Calculated properties

formula; symmetry; case; experimental value; functional; E_vac − E_F [eV]
(10-10) hexagonal close-packed Al surface; -; 4.9 Å thick film; Al (Fm-3m): work function 4.28 eV (clean metal electrode); WC; 4.19
(10-11) alpha-B₂Mo surface; -; 8.2 Å thick film; -; r2SCAN; 4.92
(11-20) ClNTi₂ surface; P-6m2; 9.0 Å thick film; -; LDA; 3.45
ZrTiNbN3; Imm2; (010) surface, 6.6 Å film; -; PBEsol; 2.63
orthorhombic Te₂W; -; 2D sheet, 3-layer; Te2W (Pmn21): work function 4.9 eV ((001) face, laser ARPES); PBE+D3(BJ); 4.35
(100) Co₂InZr₂ surface; P4/mbm; 10.6 Å thick film; -; PBEsol; 3.63
LaTe₃; Cmcm; 2D sheet, 1-layer-thick film; LaTe3 (Cmcm): work function 4.7 eV (film, 20 nm, (010) face, Kelvin probe force microscopy immediately after exfoliation); PBE+D3; 5.17
Ba2CuO3; Immm; (001) surface, 6.5 Å film; -; PBEsol; 1.69